{"formula": "FeSn8", "sg": "P-62m", "xc": "r2SCAN+rVV10", "formation energy from the elements [eV per atom]": 0.20}
{"formula": "CrMn2Ni", "sg": "Fm-3m", "xc": "PBEsol", "remark": "doubtful", "atomic volume [Å³/atom]": 11.3}
{"formula": "VCoFe6Pt2Ni6", "sg": "Cm", "xc": "PET-OMat-S (machine-learned potential)", "formation energy from the elements [eV per atom]": -0.07}
{"formula": "Mn2Co4SiGe", "sg": "P4/mmm", "xc": "WC", "electronic DOS in a window of about ±0.2 eV centered on the Fermi energy [states/eV per atom]": 0.314, "spin polarization around the Fermi energy [%]": 99.11, "largest single-site spin moment (m_max) [Bohr magnetons]": 2.991}
{"formula": "VSn2S4Se2", "sg": "Cm", "case": "AFM, alternating (010) planes", "xc": "rVV10", "calculated band-gap energy [eV]": 0.00}
{"formula": "SiSSe", "sg": "Pmm2", "xc": "HSE06+D3(BJ)", "formation energy from the elements [eV per atom]": -0.60}
{"formula": "HfTi3Si2Ge2", "sg": "Pm", "case": "+1% uniaxial strain along [001]", "xc": "r²SCAN", "electronic DOS in a window of about ±0.2 eV centered on the Fermi energy [states/eV per atom]": 0.291, "strain energy [meV/atom]": 0.783, "tension-positive uniaxial stress [GPa]": 1.617}
{"formula": "In2PdHg2Cl8", "sg": "C2/m", "xc": "HSE06", "calculated band-gap energy [eV]": 2.16}
{"formula": "MoW3", "sg": "Cmcm", "xc": "PBEsol", "electronic DOS in a window of about ±0.2 eV centered on the Fermi energy [states/eV per atom]": 0.531}
{"formula": "PbSrSbBr", "sg": "R3m", "xc": "rev-vdW-DF2", "bulk elastic modulus [GPa]": 23}
{"formula": "LaLuCu2O6", "sg": "R32", "xc": "r²SCAN", "unit-cell parameter a [Å]": 5.449, "length of lattice vector c [Å]": 12.84, "density [g/cc]": 8.101, "mean nearest-neighbour (NN) spacing [Å]": 2.018, "min. Cu–1NN distance [Å]": 1.935, "first-shell Cu bond distance (max.) [Å]": 1.965}
{"formula": "C2H2N4O12", "sg": "P21/c", "case": "under biaxial strain of +2.4% in the (010) plane", "measured": "unstrained C2H2N4O12 (P21/c): volume 11.43 Å³/atom (173 K, diffraction)", "xc": "rVV10", "atomic volume [Å³/atom]": 11.6}
{"formula": "C12H4Sb2Se2", "sg": "P-1", "xc": "r2SCAN+D3(BJ)", "atomic volume [Å³/atom]": 13.8}
{"formula": "CdI2-type MgI2", "sg": "P-3m1", "xc": "r2SCAN+rVV10", "minimum optical phonon frequency ω_min at the Γ point (imaginary modes negative) [cm⁻¹]": 66.61}
{"formula": "Mn3Pt12Cu", "sg": "P4/mmm", "xc": "LDA", "remark": "doubtful: it includes the strain energy of another functional's geometry", "formation energy from the elements [eV per atom]": -0.19}
{"formula": "Mg4MnSTe4", "sg": "I-4", "xc": "PBEsol", "atomic volume [Å³/atom]": 30.2}